crystal  space group  case  functional  remark  result  experiment
LiZrRuP  F-43m  -  LDA (VWN)  -  harmonic average of the effective mass of holes over crystal directions 0.656 m_0  -
Be2HgSSe2  Cmc2_1  -  evGW@r2SCAN  -  calculated minimum direct band gap 3.435 eV  -
cubic perovskite BaMoO3  Pm-3m  -0.5% uniaxial strain parallel to [001]  GGA-PBEsol  -  lowest zone-centre optic mode frequency (negative when imaginary) 138.9 cm^-1  -
LaYH4  P4/nmm  2/2 SL  r2SCAN+SOC  -  average volume per atom 13.4 Å³ per atom  -
ordered In0.25Ga0.75N  Amm2  under biaxial strain of +1% in the (001) plane  WC  -  calculated minimum direct band gap 0.774 eV  In0.25Ga0.75N (alloy, wurtzite, P63mc): band gap 2.71 eV (film, spectroscopic ellipsometry)
MgBeGe2As4  I-4  on the lattice of MgBeGe2P4  GGA-PBEsol  without LO-TO splitting  maximum zone-center phonon frequency (no LO-TO splitting) 581 cm^-1  -
Mg6SO3Se2  P1  ε_biax = +3% in the (100) plane, all other strains zero  HSE  -  calculated minimum direct band gap 2.584 eV  -
ordered Mg0.5Cd0.5S0.25Se0.5Te0.25  Amm2  -  GGA-PBEsol  -  m_e* 0.14 m_0  -